DFT results

At the DFT (PBEsol) level, PdSi2P3 [Imm2] shows a theoretical energy gap of 0.0 eV.

At the DFT-LDA level, ZnPtSb [F-43m] shows a theoretical energy gap of 0.0 eV.

According to DFT (PBEsol), Mg2SiO4 [No. 36] ((001) in-plane biaxial strain of +1.2%) has a theoretical energy gap of 4.5 eV. In the lab, unstrained Mg2SiO4 (forsterite, Pnma) shows a band gap of 8.4 eV (single crystal).

According to r2SCAN meta-GGA, ordered In0.4Al0.6P [No. 119] (in the In2Al3As5 lattice) has a theoretical energy gap of 1.7 eV.

According to r2SCAN meta-GGA, the hafnium tantalum gallium carbide HfTaGaC [No. 164] ((11-20) in-plane biaxial strain of +0.5%) has a theoretical energy gap of 0.0 eV.

At the HSE06 hybrid DFT level, P2O3 [Fdd2] shows a theoretical energy gap of 5.4 eV.

At the LAK level, ordered NaInTe0.5Se1.5 [No. 5] shows a theoretical energy gap of 2.1 eV.

According to HSE06 hybrid DFT, Mg2GeO4 [No. 227] ([001] axis strained uniaxially by -3%) has a theoretical energy gap of 5.3 eV. Experiment gives Mg2GeO4 (spinel, Fd-3m) an optical gap of 5.1 eV (film, spectroscopic ellipsometry).

According to HSE06 hybrid DFT, In5N2As3 [I-4m2] has a theoretical energy gap of 0.0 eV.

According to DD-r2SCANH+SOC, the yttrium aluminum oxide YAlO3 [No. 74] has a theoretical energy gap of 7.2 eV.

At the vdW-DF3-opt2 level, In2BiSbS2 [No. 8] ([010] axis strained uniaxially by -1%) shows a theoretical energy gap of 0.8 eV.

At the HSE06 hybrid DFT level, CdGa2GeAs4 [No. 121] (in the CdGa2SnAs4 lattice) shows a theoretical energy gap of 0.4 eV.

According to rVV10, TiAs2O6ClF [No. 143] (remark: doubtful: it relaxed to a cell whose proportions differ from the given one's by over 8%) has a theoretical energy gap of 2.9 eV.

According to HSE06 hybrid DFT, the strontium zinc oxide SrZnO2 [No. 166] (3 GPa) has a theoretical energy gap of 3.9 eV. Experimentally, SrZnO2 (Pnma) has a band gap of 3.95 eV (nanostructure, optical absorption edge).

At the HSE06 hybrid DFT level, the strontium hafnium platinum oxide Sr2HfPtO6 [No. 12] ((001) in-plane biaxial strain of -1.5%) shows a theoretical energy gap of 3.5 eV.

According to GW (G0W0@r2SCAN), TiSi5C6 [P3m1] has a theoretical energy gap of 2.1 eV.

According to SOGGA11, ZrSiC2 [No. 156] (7.5 GPa) has a theoretical energy gap of 0.9 eV.

According to HSE06 hybrid DFT, TaNb2Au3 [P4/mmm] (on the lattice of TaNb2Rh3) has a theoretical energy gap of 0.0 eV.

At the HSE06 hybrid DFT level, the niobium tungsten ruthenium silicide NbWRu6Si4 [No. 139] shows a theoretical energy gap of 0.0 eV.

According to DFT-LDA, α-Bi2Se3 has a theoretical energy gap of 0.2 eV. Experiment gives it a band gap of 0.3 eV (298 K).

At the HSE06 hybrid DFT level, the barium beryllium antimonide BaBe2Sb2 [No. 139] (remark: doubtful) shows a theoretical energy gap of 0.2 eV.

According to WC, the chromium nitride CrN2 [No. 187] has a theoretical energy gap of 0.6 eV.

According to SCAN, MoVTe4 [P-6m2] has a theoretical energy gap of 0.2 eV.

According to MS2, Mg2SnGeO6 [R3] has a theoretical energy gap of 3.6 eV.